Calculated properties

When Bi2Se3 (tetradymite-type layered, R-3m) is measured, the optical gap is 0.52 eV (few layers, film, 6 layers, optical absorption).
Task: estimate the HSE06@PBE result for a sheet of guanajuatite (Bi$_{2}$Se$_{3}$) (1 layer).
Answer: calculated band gap 1.70 eV

Task: estimate the PBE0@PBE result for the (11-20) surface of InGaAlN3 (space group P3m1) (9.9 Å film).
Answer: calculated band gap 2.61 eV

Q: What does PBEsol give for the (010) Pb$_{5}$S$_{3}$Se$_{2}$ surface (space group Immm) (9.2 Å film)?
A: The calculated band gap is 0.86 eV.

Q: What does r2SCAN+rVV10 give for Se$_{2}$S (space group C2)?
A: The calculated band gap is 1.11 eV.

Task: estimate the PBEsol result for the (110) CoNiSnSi surface (space group P4mm) (6.8 Å film).
Answer: calculated band gap 0.00 eV

Measurements on bulk NbSi2 (P6222) find a band gap of 0 eV (a metal, no gap).
Q: What does PBEsol give for the (0001) surface of C40 NbSi2 (space group P6222) (10.9 Å film)?
A: The calculated band gap is 0.00 eV.

Q: What does rev-vdW-DF2 give for Si$_{2}$GeC (space group P3m1)?
A: The calculated band gap is 0.00 eV.

In the lab, bulk SnS (alpha-SnS, orthorhombic Pnma) shows a band gap of 1.05 eV.
Q: What does r2SCAN give for the (010) surface plane of herzenbergite (SnS) (8.1 Å film)?
A: The calculated band gap is 1.29 eV.

Task: estimate the HSE06@PBE result for GaAlSb$_{2}$ (space group C2).
Answer: calculated band gap 0.88 eV

In experiments on bulk CdTe (zincblende, F-43m), the band gap is 1.43 eV (298 K).
Task: estimate the r2SCAN result for the (110) surface of zinc-blende CdTe (space group F-43m) (4.6 Å film).
Answer: calculated band gap 2.40 eV

Task: estimate the PBE result for Nb$_{2}$TiMoS$_{8}$ (space group Pm).
Answer: calculated band gap 0.00 eV

Task: estimate the r2SCAN result for the (11-20) Al$_{2}$CS surface (space group R3m) (10.4 Å film).
Answer: calculated band gap 1.23 eV